ZnF2 (Fm-3m)
functional: a learned potential, on a structure that the potential relaxed and DFT didn't
equilibrium volume V_0 from ML force field relaxation only (no DFT relaxation): 10.17 Å^3/atom
energy of formation ΔE_f from a machine-learned interatomic potential at the geometry optimized with that potential rather than DFT: -2.517 eV per atom
MLIP energy above competing phases (MLIP-relaxed structure, no DFT relaxation): 141 meV/atom
lab value: ZnF2 (P42/mnm): volume 11.55 Å³/atom (diffraction), formation enthalpy -764.4 kJ/mol, or -2.641 eV/atom (298 K, fluorine bomb calorimetry)

Zr2O (P42/mnm)
functional: a learned potential, on a structure that the potential relaxed and DFT didn't
equilibrium volume V_0 from ML force field relaxation only (no DFT relaxation): 15.71 Å^3/atom
energy of formation ΔE_f from a machine-learned interatomic potential at the geometry optimized with that potential rather than DFT: -1.947 eV per atom
MLIP energy above competing phases (MLIP-relaxed structure, no DFT relaxation): 62 meV/atom